Simulation summary

[r2SCAN with independent particles and G0W0's gap, where absorption reaches 1 per μm] NaLi₂LaAs₂ (space group P3̄m1) (remark: by direct transitions alone, 0.71 eV above the indirect gap): optical absorption edge taken at α = 1 μm⁻¹ = 1.82 eV
[r2SCAN] Hg₂CdSnF₆ (space group Pnnm): calculated Kane energy at the minimum direct band gap = 0.70 eV
[r2SCAN] Cu₃ScCl₆ (space group R3̄): enthalpy of formation = -1.27 eV per atom
[r2SCAN] AgAl₂ (space group I4/mcm): volume per atom = 17.4 Å³ per atom
[r2SCAN] HfSnS3 (space group Pnma) (remark: without LO-TO splitting): highest Γ-point phonon frequency = 332 cm^-1
[r2SCAN] BiF5 (space group I4/m): hole effective mass in the heaviest direction = 23.68 m_e, splitting between the top two valence bands at the VBM = 0.26 eV, minimum energy separation to the next conduction band for states near the CBM = 5.00 eV, smallest energy separation to the next band among states near the valence band maximum = 0.10 eV, larger of the average electron and hole effective masses = 16.29 m_e, mean effective mass ratio max(me*, mh*)/min(me*, mh*) = 15.26
[a learned potential, quasi-harmonic to first order, on a structure that the potential relaxed and DFT didn't] Tb₂Rh₂In (space group Immm): orientationally averaged coefficient of linear thermal expansion α at 300 K from a machine-learned interatomic potential = 10.4 ppm/°C, average coefficient of linear thermal expansion between 300 and 1000 K from a machine-learned interatomic potential = 10.6 ppm/°C, average Grüneisen parameter at 300 K from a machine-learning potential = 1.78, thermal pressure coefficient αK_T at 300 K (MLIP) = 3.42 MPa/K, linear thermal expansion coefficient along the a axis at 300 K from a machine-learning potential = 4.9 ppm/°C, coefficient of thermal expansion in the b direction at 300 K calculated with a machine learning interatomic potential = 9.6 ppm/°C
[r2SCAN+rVV10] Ca₂YAgSe₄ (space group Cmmm): minimum optical vibrational frequency = 30 cm^-1, wavenumber of the highest vibrational mode at the Brillouin zone center with TO–LO splitting = 256 cm^-1, Ag vibrational wavenumber (in phase with its own images) = 40 cm^-1
[r2SCAN, of the electrons alone, at long wavelengths] CsLa(SeO₄)₂ (space group P2₁/c): real part of the refractive index = 1.685, linear birefringence = 0.125
[r2SCAN+rVV10] cesium hexachlororhenate (space group Fm3̄m): site magnetic moment (max.) = 1.83 μB, saturation magnetization = 0.00 T, magnetic energy difference ΔE = E_other − EFM (lowest-energy other order) = -8 meV per magnetic atom
[linear response in r2SCAN] Hf₃Ge₂ (space group P4/mbm): total EPC strength = 0.48
[r2SCAN] Ba2H3I (space group P-3m1): magnetization M = 0.00 μ_B/atom
[r2SCAN] Ta₂Nb₃S₂ (space group I4/mmm): enthalpy of formation = -0.66 eV per atom
[r2SCAN] Ca₃Hg₄Po (space group R3m): majority-minus-minority spin polarisation of the current = 0.0 %, ωp,min over all directions = 0.45 eV, largest principal plasma frequency = 3.77 eV, ρ × λ = 35.1 10⁻¹⁶ Ω m², best-axis resistivity scaling figure of merit ρ0 × λ = 23.7 10⁻¹⁶ Ω m², resistivity–mean free path product along the least favorable axis = 961.0 10⁻¹⁶ Ω m²
[r2SCAN] SrCaPd₂H₂ (space group P4mm): enthalpy of formation = -0.59 eV per atom
[HSE06] CsRaF₃ (space group R3c): calculated energy band gap = 7.02 eV
[r2SCAN, for one domain at 0 K] KIO3 (space group P1): absolute value of the piezoelectric charge constant d33 along the c axis = 22.3 pC/N
[an independent-particle absorption spectrum (r2SCAN+rVV10, shifted to G0W0's gap)] Nb₃TeBr₇ (space group P3m1): calculated optical absorption edge minus bandgap = 0.00 eV
[r2SCAN+rVV10] Hg2SnBr6 (space group P-1): magnetization M = 0.00 μ_B/atom
[r2SCAN, of the electrons alone] Rb₂BeSe₂ (space group Ibam): real part of the refractive index = 1.951, linear birefringence = 0.130
[r2SCAN+rVV10] CsRbBr5Cl (space group R3m): enthalpy of formation = -1.12 eV per atom
[r2SCAN] KZnP (space group P6₃/mmc): volume per atom = 24.1 Å³ per atom; vs observed: volume = 24.48 Å³/atom (diffraction)
[r2SCAN] cubic calcium metatantalate: enthalpy of formation = -3.20 eV per atom
[the Bethe-Salpeter equation (on r2SCAN's bands)] KCdI (space group P4/nmm): BSE-calculated electron–hole binding energy of the lowest-lying spin-singlet exciton = 0.988 eV, E(first bright exciton) − E(S1) = 0.000 meV, total oscillator strength of the first bright excitonic transition = 3.84 per nm³, ΔEST = 1135.6 meV
[PBE] Na3VPt4 (space group I-43m): volume per atom = 17.6 Å³ per atom
[r2SCAN+rVV10] RbAsSe2 (space group Cc): enthalpy of formation = -0.69 eV per atom
[phonons at Γ and the response to a field (r2SCAN)] CaLaReH₆ (space group F4̄3m), temperature: 300, bands: hse06, carriers: holes, doping: 19: ε_static as supplied to AMSET = 16.9, effective POP energy = 29 meV
[PBE] CaPt4Si4 (space group I422): calculated density = 9.33 g cm⁻³, energy above the convex hull of competing phases = 144 meV atom⁻¹, cohesive energy of the solid = 5.38 eV per atom, DOS(EF) = 0.27 per eV per atom
[r2SCAN+rVV10] La2Ga2P (space group R-3m): majority-minus-minority spin polarisation of the current = 0.0 %, root-mean-square Fermi speed ⟨v_F²⟩^(1/2) = 4.63 10⁵ m/s, ωp,min over all directions = 1.92 eV, ρ × λ = 31.1 10⁻¹⁶ Ω m², best-axis resistivity scaling figure of merit ρ0 × λ = 24.7 10⁻¹⁶ Ω m², resistivity–mean free path product along the least favorable axis = 64.0 10⁻¹⁶ Ω m²
[phonons alone in r2SCAN, at 300 K] Th₂BeAl₂Si (space group Imm2): electronic mean free path ℓ at T = 300 K calculated with r²SCAN = 20.4 nm
[HSE06] SrGaSiH (space group P3m1): calculated Eg^dir = 1.72 eV
[r2SCAN] Li9MgB9 (space group P-6m2): calculated density = 1.55 g cm⁻³, energy above the convex hull of competing phases = 31 meV atom⁻¹, cohesive energy of the solid = 3.96 eV per atom, DOS(EF) = 0.16 per eV per atom